At the LAK level, PbRuTeO6 [P312] shows a hole effective mass (harmonic mean over directions) of 1.777 m0 and a largest on-site spin moment of 1.490 Bohr magnetons.
At the HSE12s level, VMoC2 [R3m] (on the lattice of TiMoC2) shows a DOS within ~0.2 eV of EF of 0.423 states/eV per atom and an average band velocity magnitude at EF of 4.234 10⁵ m/s.
According to PBEsol, PdAuCu2 [R3m] has a lowest zone-centre optic mode frequency (negative when imaginary) of 58.84 cm^-1.
According to PET-OMAD-S (machine-learned potential), InBiO4 [P2/c] (+3% biaxial strain in the (001) plane) has a strain energy Es of 14.91 meV atom⁻¹ and an avg. in-plane stress (+ = tension) of 5.704 GPa.
At the HSE06 level, Fe4Al3 [I4/mmm] (+4.5% axial strain along [001] at fixed cross-section) shows a calculated electronic band gap of 0.00 eV.
At the PBEsol+DMFT level, SrVNO2 [P4mm] shows a largest screened d-shell local moment in the paramagnetic phase of 0.042 Bohr magnetons and a max. d-shell μ_inst of 1.509 Bohr magnetons.
According to HSE06, LiLuNiSn [F-43m] (+2% (001) biaxial strain) has a cell volume per atom of 17.1 Å^3/atom.
At the PET-OMAD-S (machine-learned potential) level, stannite-type Cu2CdGeTe4 (remark: without LO-TO splitting) shows a highest optical phonon frequency at Γ of 218 cm^-1.
According to r2SCAN, post-perovskite MgGeO3 [Cmcm] (-1% (010) biaxial strain) has a lowest zone-centre optic mode frequency (negative when imaginary) of 128.4 cm^-1, a mean high-frequency relative permittivity of 3.612 and a directionally averaged long-wavelength refractive index of 1.901. In experiments on unstrained MgGeO3 (phase not stated), the refractive index is 1.741 (at 589 nm, least principal value).
According to r2SCAN, LaGa2 [I41/amd] has a lowest zone-centre optic mode frequency (negative when imaginary) of 57.31 cm^-1, a phonon-limited basal-plane resistivity at 300 K of 67.12 uOhm cm, a phonon-limited electrical resistivity ρc at 300 K of 65.26 uOhm cm, an EPC constant λ of 0.825 and a mean free path of electrons at 300 K of 2.762 nm.
At the PET-MAD-S 1.6+D3(BJ) (machine-learned potential) level, ordered BeZnSe1.5S0.5 [Cm] shows a cell volume per atom of 18.7 Å^3/atom.
At the SevenNet-l3i5 (machine-learned potential) level, ZrGe [Pnma] shows a cell volume per atom of 19.1 Å^3/atom.
According to HSE06, Cu2In2B [Immm] has a cell volume per atom of 15.5 Å^3/atom.
According to HSE06, Z phase (TaCrN) has a DOS within ~0.2 eV of EF of 0.269 states/eV per atom, a Voigt–Reuss–Hill shear modulus of 209.8 GPa, a polycrystalline Young's modulus (Hill) of 520.4 GPa, an elastic constant C11 of 687.0 GPa, an elastic constant C12 of 254.9 GPa and an elastic constant C13 of 150.2 GPa.
At the OFR2 level, KCuSe [P63/mmc] shows a cell volume per atom of 23.5 Å^3/atom. In experiments on it, the volume is 24.06 Å³/atom (diffraction).
At the r2SCAN level, Ca2SrBr6 [P-62m] (remark: without LO-TO splitting) shows a highest optical phonon frequency at Γ of 172 cm^-1.